At the r²SCAN level, a neutral iridium vacancy (V_Ir) (4-fold site) in Mo2Ir3B5 (Imm2, orthorhombic) (50-atom cell) shows a density of states within about 0.4 eV of the Fermi level of 0.341 states/eV per atom.
At the HSE06 level, a neutral indium-on-lanthanum antisite defect (In_La) in LaYInGa (P4mm, tetragonal) (32-atom cell) shows a density of states within about 0.4 eV of the Fermi level of 0.454 states/eV per atom.
According to r²SCAN, substitutional sulfur on the selenium site (S_Se) (next to 3 Mg and 3 Pb) in MgPbSe2 (C2/m, monoclinic) (1 in 16) has a lattice constant a of 13.60 Å, a lattice constant b of 4.102 Å, a lattice constant c of 7.312 Å, a mean distance from the doped site to its 6 nearest neighbours of 2.818 Å and a change in volume per atom of -0.202 %.
According to PBEsol, KAuC2 (C2/m) (remark: doubtful: it relaxed to a cell whose proportions differ from the given one's by over 8%) has a volume of 23 Å³ per atom.
According to r²SCAN+rVV10, NiIn6Bi2 (P-62m, hexagonal) has a volume of 25 Å³ per atom.
According to r²SCAN, the (101) surface of BaIr2B2 (I4/mmm) (3.7 Å film) has a surface energy of 1.5 J/m².
At the PBEsol level, C substituting for N (site 4 of 4) in Mo7RuN8 (P3m1) (1 in 16) shows a density of states within about 0.4 eV of the Fermi level of 0.415 states/eV per atom.
At the r²SCAN+D3(BJ) level, a neutral Hf-on-Ta antisite in Hf2TaS5Te (P3m1) (36-atom cell) shows a mean outward shift of the defect site's first shell of neighbours of 0.046 Å and a largest shift of a host atom of 0.048 Å.
At the r²SCAN level, NaPbIrH6 (F-43m, cubic) shows a lattice constant a of 7.431 Å.
According to LDA (VWN), Co4Ni (Immm, orthorhombic) has a magnetic moment of 1.4 μB per atom.
According to PBEsol, Cu substituting for Pt in PtPd3 (P-6m2) (1 in 9) has a substitution energy of -0.1 eV.
At the r²SCAN+SOC level, a neutral zinc vacancy (V_Zn) (8-fold site) in Mg5PtZn4 (P4/mmm, tetragonal) (40-atom cell) shows a density of states within about 0.4 eV of the Fermi level of 0.295 states/eV per atom.
According to HSE06, the (001) surface plane of NbCo (Pnma, orthorhombic) (10.0 Å film) has a calculated band gap of 0.0 eV.
According to PBEsol, the (11-20) surface plane of Rh2Co5 (R-3m, rhombohedral) (5.1 Å film) has a surface energy of 2.7 J/m².
According to LDA, substitutional bismuth on the tantalum site (Bi_Ta) in TaPd2 (Immm, orthorhombic) (1 in 9) has a density of states within about 0.4 eV of the Fermi level of 0.629 states/eV per atom.
According to r²SCAN, KBaMo6Te6 (P-6, hexagonal) has a formation energy of -0.7 eV per atom.
At the r²SCAN+D3(BJ)-ATM level, a neutral interstitial fluorine atom (F_i) in InAlPAs (I2_12_12_1, orthorhombic) (32-atom cell) shows a calculated widest gap near the Fermi level of 1.606 eV and a calculated gap between filled and empty levels of 0.000 eV.
At the TM level, the (11-20) surface plane of Hf3NbC2Si2 (P3m1, trigonal) (6.4 Å film) shows a work function of 3.4 eV.
According to r²SCAN, CrPd2Ag (P4/mmm) has an elastic constant C13 of 125.7 GPa, an elastic constant C33 of 182.8 GPa, an elastic constant C44 of 84.80 GPa, a largest spin moment on one atom of 3.683 μB, a Poisson's ratio (Hill average) of 0.325 and a longitudinal speed of sound in a polycrystal of 4.631 km/s.
According to PET-MAD-S 1.6+D3(BJ) (machine-learned potential), Cu4Hg2Si2Te3S5 (Pm) has a bulk modulus of 64 GPa.
At the MACE-MPA-0 (machine-learned potential) level, a neutral germanium vacancy (V_Ge) (4-fold site) in Ca2AgZn4Ge3 (P-4m2, tetragonal) (30-atom cell, from the pure elements) shows a formation energy of 1.1 eV.
According to GAM, substitutional oxygen on the sulfur site (O_S) (site 1 of 2) in Sc6Ge2PS3 (P-1, triclinic) (1 in 9) (remark: doubtful: it includes the strain energy of another functional's geometry) has a substitution energy of -0.8 eV.
According to vdW-DF-cx, a (110) film of FePd2Zn (about 8 Å thick, with Ag for the outermost Zn) (remark: doubtful) has a spin polarisation near the Fermi level of -48.88 %.
At the vdW-DF level, the (11-20) surface of Al2BPAs2 (P3m1) (5.6 Å film) shows a calculated band gap of 0.4 eV.
According to r²SCAN, substitutional arsenic on the germanium site (As_Ge) in Ni5SnGe (P4/mmm, tetragonal) (1 in 4) (remark: doubtful: the average over energy may be far from the value at the Fermi level itself, and can even change the other way) has a density of states within about 0.4 eV of the Fermi level of 0.394 states/eV per atom.
At the PBEsol level, the (111) surface plane of fluorite CeO2 (15.6 Å film) shows an ionization energy of 6.3 eV. When CeO2 (Fm-3m) is measured, the ionisation energy is 7.55 eV (film, (111) face, photoelectron spectroscopy).
At the LDA level, the (100) surface of Sc2Cu2In (P4/mbm) (3.6 Å film) shows a work function of 3.7 eV.
At the LDA level, B substituting for Si in Ge5Si (P2/m) (1 in 8) shows a calculated gap between filled and empty levels of 0.000 eV.
According to PBEsol, a neutral B interstitial in TaSnSe2 (P63/mmc) (32-atom cell) (remark: doubtful: the cells may differ in a second way, such as a distortion that only some of them made, so their differences needn't come from the stated change) has a density of states within about 0.4 eV of the Fermi level of 0.262 states/eV per atom.
At the r²SCAN+rVV10 level, Ni3Ga2Al (P4/mmm, tetragonal) shows a volume of 12 Å³ per atom.
At the SG4 level, the (100) surface plane of SrCu2SiS4 (I-42m, tetragonal) (6.1 Å film) (remark: doubtful: it includes the strain energy of another functional's geometry) shows a surface energy of 0.4 J/m².
At the Stillinger-Weber (force field) level, ZnCdHgS3 (Cc) shows a shear modulus (Hill average) of 28.02 GPa, a Young's modulus (Hill average) of 73.88 GPa, a highest zone-centre vibration of the computed cell of 440.8 cm⁻¹, an energy of mixing from Cd2HgS3 and Zn2HgS3 in the Cmc21 structure of 4.341 meV/atom, a Poisson's ratio (Hill average) of 0.318 and a longitudinal speed of sound in a polycrystal of 4.303 km/s.